DFT results

HSE06+D3(BJ) gives Ge3H10Cl2N2O4 in P-1 a cell volume per atom of 12 Å³ per atom.
DFT-PBEsol predicts that ZrMn$_2$CSi in Cmcm, #63 (AFM stacking of FM (100) layers) has a cell volume per atom of 12 Å³ per atom.
AM05 gives V$_3$Nb in P4/nmm, #129 a near-Fermi-level density of states (DOS, window half-width ≈ 0.2 eV) of 1.524 states/eV per atom.
DFT-r2SCAN gives BeCu2I4 in I-42m a heat of formation of -0.5 eV per atom.
PET-OMat-S+D3(BJ) (machine-learned potential) gives Sn$_3$HfS$_8$ in P3m1, #156 a G$_H$ of 20.63 GPa, a Hill-averaged Young's modulus of 52.20 GPa, a C$_{11}$ of 136.3 GPa, a C$_{12}$ of 37.46 GPa, a C$_{13}$ of 9.72 GPa and a C$_{33}$ of 32.82 GPa.
DFT-PBEsol predicts that Al$_2$Ni$_8$P in Immm, #71 has a near-Fermi-level density of states (DOS, window half-width ≈ 0.4 eV) of 0.726 states/eV per atom.
DFT-PBEsol predicts that YV4Cu3O12 in Im-3 (remark: doubtful) has a bulk elastic modulus of 245 GPa.
GW (G0W0@r²SCAN) gives Na$_2$CaI$_4$ in C2/m, #12 a computed minimum direct energy gap of 5.974 eV.
SCAN0 gives Zn$_2$Na$_2$AsP in P-4m2, #115 a cell volume per atom of 19 Å³ per atom.
In the lab, MnS2 (Pa-3) shows a volume of 18.76 Å³/atom (diffraction). MS-PBEl predicts that MnS$_2$ in Fd-3m, #227 has a cell volume per atom of 19 Å³ per atom.
SevenNet-l3i5 (machine-learned potential) predicts that Cu$_3$Pt$_2$Ir in Pmmm, #47 (remark: without LO-TO splitting) has a maximum zone-center phonon frequency (no LO-TO splitting) of 223 cm⁻¹.
DFT-r2SCAN gives AlAgCoTi in I-4m2, #119 a cell volume per atom of 14 Å³ per atom.
PET-MAD-S 1.6 (machine-learned potential) gives InCuAg$_2$ in P3m1, #156 a C$_{44}$ of 40.33 GPa, a Poisson's ratio (Voigt–Reuss–Hill average) of 0.352, a polycrystalline P-wave velocity of 3.549 km/s, an aggregate shear-wave velocity V$_S$ of 1.694 km/s and an elastic Debye temperature θ$_D$ of 218.8 K.
r²SCAN+rVV10 gives 2H-MoSSe in P63mc a mass density of 6.005 g/cm³, an avg. NN distance r$_{NN}$ of 2.460 Å, a length of lattice vector a of 3.259 Å, a cell length c of 12.45 Å and an average Mo-site bond length (6 nearest neighbors) of 2.484 Å.
DFT-r2SCAN gives GaScBr$_6$ in Fm-3m, #225 (at the lattice parameters of YGaBr$_6$) an avg. NN distance r$_{NN}$ of 2.612 Å and an average Sc-site bond length (6 nearest neighbors) of 2.712 Å.
DFT-r2SCAN gives MgHg3Te4 in P-4m2 a bulk elastic modulus of 39 GPa.
HSE06+D3(BJ) predicts that BaAsTe2F in C2/m has a computed band gap E$_g$ of 0.4 eV.
DFT-PBEsol gives Al$_2$Cu$_2$Pd$_2$TiZr in P-4m2, #115 (+2.25% strain along the [001] axis, no transverse cell relaxation) a near-Fermi-level density of states (DOS, window half-width ≈ 0.2 eV) of 0.470 states/eV per atom, a ΔE vs. the undeformed cell of 3.944 meV atom⁻¹ and a longitudinal stress in uniaxial tension (+) or compression (−) of 4.016 GPa.
DFT-r2SCAN predicts that AlPtCoTi in P4$_2$22, #93 has a near-Fermi-level density of states (DOS, window half-width ≈ 0.4 eV) of 0.845 states/eV per atom.
DFT-PBEsol predicts that Sn$_{13}$C in Imm2, #44 has a near-Fermi-level density of states (DOS, window half-width ≈ 0.4 eV) of 0.192 states/eV per atom.
BLYP predicts that CsCl-type RuHf has a near-Fermi-level density of states (DOS, window half-width ≈ 0.2 eV) of 0.277 states/eV per atom and a ⟨v$_F$⟩ of 6.081 10⁵ m/s.
DFT (LDA) predicts that Hg$_3$BeS$_4$ in P-43m, #215 (pressure: 0.5 GPa) has an average electron effective mass of 0.08 m0.
DFT-r2SCAN gives Zn$_4$CaBaAs$_4$ in Cmmm, #65 a mass density of 5.589 g/cm³, an avg. NN distance r$_{NN}$ of 2.715 Å, a length of lattice vector a of 5.739 Å, a lattice constant b of 13.46 Å, a cell length c of 5.682 Å and an average Zn-site bond length (8 nearest neighbors) of 2.705 Å.
PET-MAD-S 1.6 (machine-learned potential) predicts that Ge$_2$Si$_7$C$_3$ in Cm, #8 has a G$_H$ of 83.35 GPa, a Hill-averaged Young's modulus of 203.0 GPa, a Poisson's ratio (Voigt–Reuss–Hill average) of 0.218, a Vickers hardness H$_V$ from an empirical formula of 12.59 GPa, a polycrystalline P-wave velocity of 8.139 km/s and an aggregate shear-wave velocity V$_S$ of 4.889 km/s.
DFT-HSE06 gives AlPdMg$_2$ in P4/mmm, #123 (under uniaxial strain of -3.6% in the [100] direction) a near-Fermi-level density of states (DOS, window half-width ≈ 0.2 eV) of 0.266 states/eV per atom and a ⟨v$_F$⟩ of 11.40 10⁵ m/s.
DFT-PBEsol gives CuIr$_2$Zr$_3$ in Cmmm, #65 (under uniaxial strain of -1.5% in the [001] direction) (remark: doubtful) a ΔE vs. the undeformed cell of 1.749 meV atom⁻¹.
B3PW91 gives LaLuGeN2O2 in P3m1 a computed band gap E$_g$ of 2.9 eV.
When InAgS2 (R-3m) at ambient pressure is measured, the volume is 19.76 Å³/atom (diffraction). DFT-HSE06 gives InAgS$_2$ in R-3m, #166 (pressure: 16 GPa) a cell volume per atom of 17 Å³ per atom.
DFT-PBEsol predicts that HfZrSiP in P-6m2 has a wavenumber of the lowest-lying optical phonon at the Brillouin zone centre (negative if imaginary) of 84.23 cm⁻¹.
MVS predicts that CuCo in P-3m1, #164 has a near-Fermi-level density of states (DOS, window half-width ≈ 0.2 eV) of 0.626 states/eV per atom, a spin polarization near E$_F$ of -58.46 % and a maximum atom-resolved spin moment of 1.862 μB.
TASK predicts that InGaAl2BAs5 in Cm has an average electron effective mass of 0.32 m0.
PET-OMAD-S (machine-learned potential) gives Mo2InC in R3m a wavenumber of the lowest-lying optical phonon at the Brillouin zone centre (negative if imaginary) of 88.50 cm⁻¹.